r²SCAN gives CsBa2GaTe4 in I-42m a ΔHf of -1.39 eV/atom.
r²SCAN gives Fe3GeN in I4/mcm a ΔHf of 0.02 eV/atom.
r2SCAN+rVV10 predicts that I2O3 in C2 has a ΔHf of -0.02 eV/atom.
r²SCAN predicts that Ba4Ir4CdTl in Pmmm has a ΔHf of -0.22 eV/atom.
r²SCAN gives OsReO4 in C2/m a ΔHf of -1.30 eV/atom.
r²SCAN gives B2CoNi2 in C2/m, #12 a ΔHf of -0.24 eV/atom.
r2SCAN+rVV10 predicts that stannite CuGaS4Zn2 has a ΔHf of -0.84 eV/atom.
r²SCAN predicts that Ca5Ir3N8Sr2 in P4mm, #99 has a ΔHf of -0.72 eV/atom.
r2SCAN+rVV10 predicts that B1 BrLi (no spin) has a ΔHf of -1.74 eV/atom. In the lab, BrLi (NaCl type, Fm-3m) shows a formation enthalpy of -1.82 eV/atom (298 K).
r²SCAN predicts that AlGe2Y2 in P4/mbm, #127 has a ΔHf of -0.80 eV/atom.
r2SCAN+U gives Fe9MoO16 in P3m1, #156 a ΔHf of -1.68 eV/atom.
r²SCAN predicts that BCN in P3m1 has a ΔHf of -0.70 eV/atom.
r2SCAN+U predicts that AlCrO6Sb in P312, #149 has a ΔHf of -2.23 eV/atom.
r2SCAN+U gives CrCuF6 in R32, #155 a ΔHf of -2.37 eV/atom.
GGA-PBE gives AuCa2Pd in Fm-3m, #225 a ΔHf of -0.74 eV/atom.
r2SCAN+rVV10 gives F5O2Sn2Ta in P-1, #2 a ΔHf of -2.75 eV/atom.
r²SCAN predicts that BaLi4Sr in P63mc, #186 has a ΔHf of 0.00 eV/atom.
GGA-PBE predicts that B19 PtTi has a ΔHf of -0.93 eV/atom.
r²SCAN predicts that Li2S4SnSr in I-42m, #121 has a ΔHf of -1.43 eV/atom.
r2SCAN+rVV10 gives LiAuF4 in I4/mcm a ΔHf of -1.84 eV/atom.
GGA-PBE gives CaWO4 in I41/a a ΔHf of -2.66 eV/atom. In the lab, it shows a formation enthalpy of -392.5 kcal/mol (298 K).
r²SCAN predicts that CrB-type AlHf in Cmcm, #63 has a ΔHf of -0.45 eV/atom. In the lab, it shows a formation enthalpy of -79.79 kJ/mol (direct synthesis calorimetry).
r²SCAN gives GdPtSi2 in Cmcm, #63 a ΔHf of -1.03 eV/atom.
r2SCAN+rVV10 gives AlCl3 in C2/m a ΔHf of -1.86 eV/atom. Experimentally, it has a formation enthalpy of -1.825 eV/atom (298.15 K).
r2SCAN+rVV10 gives BiCsInSb in C2/m, #12 a ΔHf of -0.43 eV/atom.
r2SCAN+U gives Ca2CdO6W in P-31c, #163 a ΔHf of -2.56 eV/atom.
GGA-PBE predicts that AlGe2Ta5 in I4/mcm, #140 has a ΔHf of -0.33 eV/atom.
r²SCAN gives L12 Ir3Pa a ΔHf of -0.89 eV/atom.
r²SCAN gives CsOCN in Ima2 a ΔHf of -1.09 eV/atom.
r2SCAN+rVV10 gives Ta3As2O10F in R3 a ΔHf of -2.52 eV/atom.
r2SCAN+U gives BeMnSiO4 in P21 a ΔHf of -2.78 eV/atom.
r2SCAN+rVV10 predicts that SbSe2Tl in P21/c, #14 has a ΔHf of -0.35 eV/atom.